Calculated properties

Calculations on B3Fe7 (#186) (u: 6.3, j: 0.76, double counting: fixed, bands: r2scan, kelvin: 600) with r2SCAN+DMFT at 600 K with U = 6.3 eV, J = 0.76 eV and a fixed double counting, paramagnetic yield a paramagnet's gap by DMFT of 0.0 eV, a paramagnet's largest lasting local moment along one axis by DMFT of 0.78 μB and a largest instantaneous local moment along one axis by DMFT of 1.90 μB.
With PBEsol+DMFT at 600 K with a fixed double counting, paramagnetic, we obtain for CCoLu (#123) a paramagnet's gap by DMFT of 0.0 eV, a mass enhancement by DMFT of 2.50, an electronic heat capacity coefficient γ by DMFT, per formula unit of 27.3 mJ/(mol K²), a largest instantaneous local moment along one axis by DMFT of 1.55 μB and a paramagnet's largest lasting local moment along one axis by DMFT of 0.70 μB.
With PBEsol+DMFT at 600 K with a fixed double counting, paramagnetic, we obtain for CFe2Ti3V (#227) (double counting: fixed, bands: pbesol, kelvin: 600) a paramagnet's gap by DMFT of 0.0 eV, a mass enhancement by DMFT of 1.31, an electronic heat capacity coefficient γ by DMFT, per formula unit of 21.5 mJ/(mol K²), a paramagnet's largest lasting local moment along one axis by DMFT of 0.32 μB and a largest instantaneous local moment along one axis by DMFT of 1.87 μB.
With r2SCAN+DMFT at 600 K with a fixed double counting, paramagnetic, we obtain for VCrCo2Si2 (Pmn21) a paramagnet's gap by DMFT of 0.0 eV and a lasting local moment by DMFT of 1.42 μB.
Calculations on O7Ta2Tc (#119) (u: 3.0, j: 0.4, double counting: following, bands: r2scan, kelvin: 600) with r2SCAN+DMFT at 600 K with U = 3 eV and J = 0.4 eV, paramagnetic yield a paramagnet's gap by DMFT of 0.0 eV, a paramagnet's largest lasting local moment along one axis by DMFT of 2.32 μB and a largest instantaneous local moment along one axis by DMFT of 2.62 μB.
With r2SCAN+DMFT at 300 K with a fixed double counting, paramagnetic, we obtain for AlCMn2 (#166) (double counting: fixed, bands: r2scan, kelvin: 300) a paramagnet's gap by DMFT of 0.0 eV, a paramagnet's largest lasting local moment along one axis by DMFT of 0.51 μB and a largest instantaneous local moment along one axis by DMFT of 2.08 μB.
Calculations on IrMnTi2 (#6) with r2SCAN+DMFT at 600 K with a fixed double counting, paramagnetic yield a paramagnet's gap by DMFT of 0.0 eV, a largest instantaneous local moment along one axis by DMFT of 2.56 μB and a lasting local moment by DMFT of 1.72 μB.
Calculations on CaPd4Si2 (#136) with r2SCAN+DMFT at 600 K with a fixed double counting, paramagnetic yield a paramagnet's gap by DMFT of 0.0 eV, a mass enhancement by DMFT of 1.00, an electronic heat capacity coefficient γ by DMFT, per formula unit of 7.3 mJ/(mol K²), a largest instantaneous local moment along one axis by DMFT of 0.67 μB and a paramagnet's largest lasting local moment along one axis by DMFT of 0.00 μB.
Calculations on FeRh2Sn2Ti2 (#115) (double counting: fixed, bands: r2scan, kelvin: 600) with r2SCAN+DMFT at 600 K with a fixed double counting, paramagnetic yield a paramagnet's gap by DMFT of 0.0 eV, a paramagnet's largest lasting local moment along one axis by DMFT of 0.82 μB and a largest instantaneous local moment along one axis by DMFT of 1.81 μB.
With PBEsol+DMFT at 600 K with a fixed double counting, paramagnetic, we obtain for As5CoFe4Li4 (#85) (double counting: fixed, kelvin: 600) a paramagnet's gap by DMFT of 0.0 eV, a mass enhancement by DMFT of 2.70, an electronic heat capacity coefficient γ by DMFT, per formula unit of 64.2 mJ/(mol K²), a paramagnet's largest lasting local moment along one axis by DMFT of 1.10 μB and a largest instantaneous local moment along one axis by DMFT of 2.11 μB.
Calculations on TiNb3C4 (Cmmm) with PBEsol+DMFT at 600 K with a fixed double counting, paramagnetic yield a paramagnet's gap by DMFT of 0.0 eV, a mass enhancement by DMFT of 1.07, an electronic heat capacity coefficient γ by DMFT, per formula unit of 7.7 mJ/(mol K²), a largest instantaneous local moment along one axis by DMFT of 1.65 μB and a paramagnet's largest lasting local moment along one axis by DMFT of 0.07 μB.
Calculations on CaCu5-type Fe5Y (double counting: fixed, kelvin: 600) with r2SCAN+DMFT at 600 K with a fixed double counting, paramagnetic yield a paramagnet's gap by DMFT of 0.0 eV.
Calculations on W7Mo (Im-3m) with r2SCAN+DMFT at 600 K with a fixed double counting, paramagnetic yield a paramagnet's gap by DMFT of 0.0 eV, a mass enhancement by DMFT of 1.01, an instantaneous local moment by DMFT of 1.69 μB and a lasting local moment by DMFT of 0.00 μB.
Calculations on Cu2Sb-type MnAlGe (P4/nmm) (double counting: fixed, bands: r2scan, kelvin: 600) with r2SCAN+DMFT at 600 K with a fixed double counting, paramagnetic yield a paramagnet's gap by DMFT of 0.0 eV, a paramagnet's largest lasting local moment along one axis by DMFT of 1.61 μB and a largest instantaneous local moment along one axis by DMFT of 2.37 μB. In the lab, MnAlGe (P4/nmm) shows a band gap of 0 eV (metallic, no gap).
Calculations on NaCoAs (P4/nmm) (double counting: fixed, bands: pbesol, kelvin: 600) with PBEsol+DMFT at 600 K with a fixed double counting, paramagnetic yield a paramagnet's gap by DMFT of 0.0 eV, a mass enhancement by DMFT of 1.52, an electronic heat capacity coefficient γ by DMFT, per formula unit of 13.9 mJ/(mol K²), a paramagnet's largest lasting local moment along one axis by DMFT of 0.36 μB and a largest instantaneous local moment along one axis by DMFT of 1.48 μB.
Calculations on Mn2Sb2TaV (#115) (double counting: fixed, bands: r2scan, kelvin: 600) with r2SCAN+DMFT at 600 K with a fixed double counting, paramagnetic yield a paramagnet's gap by DMFT of 0.0 eV, a paramagnet's largest lasting local moment along one axis by DMFT of 1.19 μB and a largest instantaneous local moment along one axis by DMFT of 2.19 μB.
With r2SCAN+DMFT at 600 K with a fixed double counting, paramagnetic, we obtain for MnRe (#26) (double counting: fixed, bands: r2scan, kelvin: 600) a paramagnet's gap by DMFT of 0.0 eV, a paramagnet's largest lasting local moment along one axis by DMFT of 1.93 μB and a largest instantaneous local moment along one axis by DMFT of 2.66 μB.
Calculations on Fe2Ni3Zn (#65) (double counting: fixed, bands: r2scan, kelvin: 600) with r2SCAN+DMFT at 600 K with a fixed double counting, paramagnetic yield a paramagnet's gap by DMFT of 0.0 eV, a paramagnet's largest lasting local moment along one axis by DMFT of 2.30 μB and a largest instantaneous local moment along one axis by DMFT of 2.59 μB.
With PBEsol+DMFT at 600 K with J = 0.2 eV and a fixed double counting, paramagnetic, we obtain for NiPd2 (#71) (j: 0.2, double counting: fixed, bands: pbesol, kelvin: 600) a paramagnet's gap by DMFT of 0.0 eV, a mass enhancement by DMFT of 2.00, an electronic heat capacity coefficient γ by DMFT, per formula unit of 32.6 mJ/(mol K²), a paramagnet's largest lasting local moment along one axis by DMFT of 0.60 μB and a largest instantaneous local moment along one axis by DMFT of 1.03 μB.
With PBEsol+DMFT at 600 K with a fixed double counting, paramagnetic, we obtain for C3Nb4Si MAX phase a paramagnet's gap by DMFT of 0.0 eV, a mass enhancement by DMFT of 1.06, an electronic heat capacity coefficient γ by DMFT, per formula unit of 9.3 mJ/(mol K²), a largest instantaneous local moment along one axis by DMFT of 1.69 μB and a paramagnet's largest lasting local moment along one axis by DMFT of 0.07 μB.
Calculations on Co2Pd5Pt2Sn (#65) (double counting: fixed, bands: r2scan, kelvin: 600) with r2SCAN+DMFT at 600 K with a fixed double counting, paramagnetic yield a paramagnet's gap by DMFT of 0.0 eV, a paramagnet's largest lasting local moment along one axis by DMFT of 1.59 μB and a largest instantaneous local moment along one axis by DMFT of 1.89 μB.
Calculations on ZrTi3CrMn3Fe4 (R3m) (double counting: fixed, bands: pbesol, kelvin: 600) with PBEsol+DMFT at 600 K with a fixed double counting, paramagnetic yield a paramagnet's gap by DMFT of 0.0 eV, a mass enhancement by DMFT of 1.97, an electronic heat capacity coefficient γ by DMFT, per formula unit of 101.2 mJ/(mol K²), a paramagnet's largest lasting local moment along one axis by DMFT of 0.94 μB and a largest instantaneous local moment along one axis by DMFT of 2.24 μB.
With r2SCAN+DMFT at 600 K with a fixed double counting, paramagnetic, we obtain for CoTe2 (Pbca) (double counting: fixed, bands: r2scan, kelvin: 600) a paramagnet's gap by DMFT of 0.0 eV, a paramagnet's largest lasting local moment along one axis by DMFT of 0.61 μB and a largest instantaneous local moment along one axis by DMFT of 1.44 μB. As measured, CoTe2 (Pnnm) has a band gap of 0 eV (a metal, no gap).
With PBEsol+DMFT at 600 K with a fixed double counting, paramagnetic, we obtain for Mn16Nb7Sn8Ta (#225) (double counting: fixed, bands: pbesol, kelvin: 600) a paramagnet's gap by DMFT of 0.0 eV, a paramagnet's largest lasting local moment along one axis by DMFT of 2.17 μB and a largest instantaneous local moment along one axis by DMFT of 2.81 μB.